Computed values

Task: estimate the DFT (r2SCAN) result for MnCo4Ge6 (space group I-42m, no. 121).
Answer: ΔHf -0.07 eV/atom

Task: estimate the DFT (r2SCAN) result for Ta5Mn4Ru (space group P4/mmm, no. 123).
Answer: ΔHf -0.19 eV/atom

Task: estimate the DFT (r2SCAN) result for Cs3AuGe4 (space group Pmmn, no. 59).
Answer: ΔHf -0.35 eV/atom

Q: What does DFT (r2SCAN) give for Mn4Co3 (space group R-3)?
A: The ΔHf is -0.16 eV/atom.

Q: What does DFT (r2SCAN) give for Li2MgSnS4 (space group I-4)?
A: The ΔHf is -1.22 eV/atom.

Task: estimate the DFT (r2SCAN) result for A15 Nb3Ir.
Answer: ΔHf -0.49 eV/atom

Task: estimate the r2SCAN+rVV10 result for Sc2SnN (space group P63/mmc, no. 194).
Answer: ΔHf -1.47 eV/atom

Q: What does r2SCAN+rVV10 give for arsenopyrite-type RuSbTe (space group P21/c)?
A: The ΔHf is -0.37 eV/atom.

Q: What does DFT (r2SCAN) give for BaCaGe (space group Pnma, no. 62)?
A: The ΔHf is -0.72 eV/atom.

Task: estimate the DFT (r2SCAN) result for monoclinic FeAsO4 (space group P21/c).
Answer: ΔHf -1.46 eV/atom
In the lab, FeAsO4 (P21/c) shows a formation enthalpy of -899 kJ/mol (298.15 K, calorimetry).

Task: estimate the DFT-LDA result for AuGa (space group Pnma, no. 62).
Answer: ΔHf -0.26 eV/atom

Q: What does r2SCAN+U give for perovskite MnVO3 (space group Pnma)?
A: The ΔHf is -2.29 eV/atom.